Simulation summary

With DFT (PBEsol), we obtain for CoNi₃Si₈ (space group No. 12) (under uniaxial strain of -0.5% in the [010] direction) a cell length a of 12.57 angstrom, a b lattice parameter of 3.774 angstrom, a unit cell dimension c of 6.559 angstrom, a density of 4.984 g/cc, an average nearest-neighbor distance of 2.300 angstrom and a min. Ni–1NN distance of 2.303 angstrom. Calculations on CuSe (space group Cmcm) (+2.25% uniaxial strain along [001]) with DFT (r2SCAN) yield a cell length a of 3.924 angstrom, a b lattice parameter of 6.978 angstrom, a unit cell dimension c of 17.53 angstrom, a density of 5.917 g/cc, an average nearest-neighbor distance of 2.359 angstrom and a min. Cu–1NN distance of 2.279 angstrom. Experiment gives unstrained CuSe (klockmannite, P63/mmc) a density of 6.12 g/cm³ (calculated from X-ray cell). With DFT (r2SCAN), we obtain for AgInS2 (space group Fdd2) a cell length a of 8.332 angstrom, a b lattice parameter of 8.333 angstrom, a unit cell dimension c of 11.33 angstrom, a density of 4.842 g/cc and an average nearest-neighbor distance of 2.500 angstrom. Measurements on AgInS2 (chalcopyrite, I-42d) find a density of 5 g/cm³ (low-temperature form). Calculations on SiS2-type BeCl₂ with r2SCAN+D3(BJ) yield a cell length a of 5.178 angstrom, a b lattice parameter of 9.737 angstrom, a unit cell dimension c of 5.203 angstrom, a density of 2.023 g/cc, an average nearest-neighbor distance of 2.025 angstrom and a min. Be–1NN distance of 2.025 angstrom. As measured, BeCl2 (Ibam) has a = 5.285, b = 9.807, c = 5.227 Å (diffraction, on the paper's own axes) and a density of 1.899 g/cm³ (orthorhombic, 298 K). Calculations on B₂AsSb (space group No. 115) (under biaxial strain of -1% in the (001) plane) with DFT (PBE) yield a cell length a of 3.525 angstrom, a unit cell dimension c of 5.085 angstrom, a density of 5.736 g/cc, an average nearest-neighbor distance of 2.145 angstrom, a min. Sb–1NN distance of 2.236 angstrom and a maximum first-shell bond length around antimony of 2.236 angstrom. With DFT (PBEsol), we obtain for SnWO₅ (space group No. 6) (under biaxial strain of +0.8% in the (001) plane) a cell length a of 3.820 angstrom, a b lattice parameter of 3.796 angstrom, a unit cell dimension c of 6.731 angstrom, a density of 6.593 g/cc, an average nearest-neighbor distance of 1.893 angstrom and a min. O–1NN distance of 1.789 angstrom. Calculations on Si₃C₂Sn (space group No. 156) (under biaxial strain of -2.4% in the (0001) plane) with DFT (PBE) yield a cell length a of 3.428 angstrom, a unit cell dimension c of 9.109 angstrom, a density of 4.067 g/cc, an average nearest-neighbor distance of 1.980 angstrom, a min. Sn–1NN distance of 2.172 angstrom and a maximum first-shell bond length around tin of 2.172 angstrom. With DFT (PBE), we obtain for SnGe₆Pb (space group No. 6) (under biaxial strain of -1% in the (100) plane) a cell length a of 7.429 angstrom, a b lattice parameter of 4.225 angstrom, a unit cell dimension c of 7.377 angstrom, a density of 5.784 g/cc, an average nearest-neighbor distance of 2.545 angstrom and a min. Pb–1NN distance of 2.684 angstrom. With DFT (PBEsol), we obtain for Sr2TiSnO6 (space group I4/m) (+1.5% uniaxial strain along [001]) a cell length a of 5.560 angstrom, a unit cell dimension c of 8.150 angstrom, a density of 5.771 g/cc, an average nearest-neighbor distance of 2.096 angstrom, a min. Ti–1NN distance of 1.947 angstrom and a maximum first-shell bond length around titanium of 1.989 angstrom. Calculations on Co₂Re₂O₇ (space group No. 166) with PBE+U yield a cell length a of 7.126 angstrom and a unit cell dimension c of 17.44 angstrom. With DFT (PBE), we obtain for SiGe (space group Pm) (+2% biaxial strain in the (001) plane) a cell length a of 6.992 angstrom, a b lattice parameter of 4.042 angstrom, a unit cell dimension c of 12.91 angstrom, a density of 3.666 g/cc, an average nearest-neighbor distance of 2.428 angstrom and a min. Si–1NN distance of 2.373 angstrom. With DFT (PBEsol), we obtain for Mo3CrN4 (space group C2/m) a cell length a of 4.860 angstrom, a b lattice parameter of 2.802 angstrom, a unit cell dimension c of 10.99 angstrom, a density of 8.782 g/cc, an average nearest-neighbor distance of 2.108 angstrom and a lattice angle β of the conventional cell of 90.00 deg. With PBE+D3(BJ), we obtain for WMoS2Se2 (space group Pm) (-1.5% biaxial strain in the (001) plane) a cell length a of 5.492 angstrom, a b lattice parameter of 3.170 angstrom, a unit cell dimension c of 6.472 angstrom, a density of 7.710 g/cc, an average nearest-neighbor distance of 2.436 angstrom and a min. W–1NN distance of 2.392 angstrom. With PBE+U, we obtain for ScV₂SbO₆ (space group No. 146) a cell length a of 5.360 angstrom and a unit cell dimension c of 14.35 angstrom. With DFT (PBEsol), we obtain for Ta₃NbO₁₀ (space group No. 6) a cell length a of 3.842 angstrom, a b lattice parameter of 3.861 angstrom, a unit cell dimension c of 13.02 angstrom, a density of 6.841 g/cc, an average nearest-neighbor distance of 1.930 angstrom and a lattice angle β of the conventional cell of 90.23 deg. Calculations on Ba2SnTiO6 (space group P4/mmm) (-0.5% biaxial strain in the (110) plane) with DFT (PBE) yield a cell length a of 4.115 angstrom, a unit cell dimension c of 8.156 angstrom, a density of 6.460 g/cc, an average nearest-neighbor distance of 2.187 angstrom, a min. O–1NN distance of 1.960 angstrom and a maximum first-shell bond length around oxygen of 2.118 angstrom. With PBE+U, we obtain for Mn2Au5O6 (space group P-31m) a cell length a of 5.729 angstrom and a unit cell dimension c of 6.191 angstrom. Calculations on WMoO₆ (space group No. 63) (under biaxial strain of -4.5% in the (001) plane) with DFT (PBEsol) yield a cell length a of 7.173 angstrom, a b lattice parameter of 7.586 angstrom, a unit cell dimension c of 7.587 angstrom, a density of 6.047 g/cc, an average nearest-neighbor distance of 1.786 angstrom and a maximum first-shell bond length around molybdenum of 1.917 angstrom. With DFT (r2SCAN), we obtain for TiTaAl₆ (space group No. 65) a cell length a of 5.407 angstrom, a b lattice parameter of 8.551 angstrom, a unit cell dimension c of 5.409 angstrom, a density of 5.188 g/cc, an average nearest-neighbor distance of 2.700 angstrom and a min. Ti–1NN distance of 2.703 angstrom. With DFT (PBEsol), we obtain for ZrTiO₄ (space group No. 26) a cell length a of 3.853 angstrom, a b lattice parameter of 9.360 angstrom, a unit cell dimension c of 6.124 angstrom, a density of 3.054 g/cc and an average nearest-neighbor distance of 1.894 angstrom. Measurements on ZrTiO4 (orthorhombic, Pbcn) find a density of 5.15 g/cm³ (theoretical density from unit cell). Calculations on LiCu₄PAs₂ (space group No. 123) with DFT (PBEsol) yield a cell length a of 3.780 angstrom, a unit cell dimension c of 10.60 angstrom, a density of 4.845 g/cc and an average nearest-neighbor distance of 2.360 angstrom. Calculations on Sn (space group Imma) (-1.5% biaxial strain in the (001) plane) with DFT (PBEsol) yield a cell length a of 5.578 angstrom, a b lattice parameter of 5.860 angstrom, a unit cell dimension c of 3.190 angstrom, a density of 7.562 g/cc, an average nearest-neighbor distance of 2.967 angstrom and a min. Sn–1NN distance of 2.967 angstrom. In experiments on unstrained Sn (white, tetragonal, I41/amd), the density is 7.31 g/cm³ (298 K). Calculations on Na₃V₄O₈ (space group No. 59) with PBE+U yield a cell length a of 3.076 angstrom, a b lattice parameter of 11.28 angstrom and a unit cell dimension c of 10.19 angstrom. With DFT (PBEsol), we obtain for cubic SrZrO3 (space group Pm-3m) a cell length a of 4.134 angstrom, a density of 5.333 g/cc, an average nearest-neighbor distance of 2.238 angstrom and a smallest separation between any zirconium atom and another atom of 2.067 angstrom. Experiment gives SrZrO3 (Pm-3m) a = 4.154 Å (cubic perovskite) and a density of 5.48 g/cm³ (cubic, theoretical density).